Simulation summary

| Compound | Space group | Case | experiment | Method | Result |
|---|---|---|---|---|---|
| 1T-VSe2 | No. 164 | under 0.5 GPa pressure | - | r2SCAN+rVV10 | magnetization M 0.36 μB per atom |
| pyrite-type PbO2 | Pa-3 | +1% uniaxial strain along [111] | unstrained PbO2 (P42/mnm): volume 13.88 Å³/atom (diffraction) | SevenNet-0 (machine-learned potential) | volume per atom 13.6 Å^3/atom |
| rhombohedral ordered CdS0.5Se0.5 | No. 166 | [1-100], [11-20] shear strain component = +1.5% | - | SOGGA | total energy per atom referenced to zero strain 0.429 meV per atom; shearing stress (τ) 0.451 GPa |
| tetragonal Al3Cu6NbTi2 | No. 123 | -0.5% (001) biaxial strain | - | HSE06 | computed energy band gap 0.00 eV |
| rhombohedral Co3Y | No. 166 | - | saturation moment per atom 0.3125 μB (polycrystal, 4.2 K, magnetisation isotherms to 10 T) | LDA | magnetization M 0.81 μB per atom |
| tetragonal CoGe2 | No. 136 | - | - | PBEsol | E_f -0.13 eV per atom |
| orthorhombic ordered K0.25Cs0.75I | No. 65 | - | - | r2SCAN | min. optical phonon freq. at Γ (imag. as negative) 20.93 1/cm |
| orthorhombic GaPt3Y4 | No. 25 | +2% (001) biaxial strain | - | r2SCAN | unit cell dimension a 3.893 Å; b lattice parameter 4.503 Å; unit-cell parameter c 10.46 Å; density ρ 9.149 g/cc; average nearest-neighbour interatomic distance 2.856 Å; minimum first-shell distance around Ga 2.759 Å |
| trigonal Au2ScCaGe2 | No. 164 | - | - | HSE06 | average DOS within approximately ±0.2 eV of the Fermi level 0.349 states/eV per atom |
| monoclinic S | No. 14 | uniaxial [001] strain of -3.6%, laterally clamped | - | rev-vdW-DF2 | hole effective mass (harmonic mean over directions) 1.131 m₀; total energy per atom referenced to zero strain 2.115 meV per atom; longitudinal stress in uniaxial tension (+) or compression (−) -0.667 GPa |
| triclinic Mo2Na8N4SO3 | No. 1 | under 5 GPa pressure | - | r2SCAN | effective mass of electrons 1.30 m₀ |
| trigonal GaAlNp | No. 156 | - | - | HSE06 | computed energy band gap 0.00 eV |
| BiOBr | - | 2D sheet | - | SevenNet-0 (machine-learned potential) | average two-dimensional elastic modulus E2D 71.93 N/m |
| tetragonal Pt7Cr | No. 139 | +3% uniaxial deformation along [001] | - | N12 | magnetization M 0.34 μB per atom |
| V4InAlC2 | P-6m2 | - | - | r2SCAN | E_f -0.53 eV per atom |
| monoclinic PtNiTe10 | No. 12 | +1% (001) biaxial strain | - | HSE06 | computed energy band gap 0.00 eV |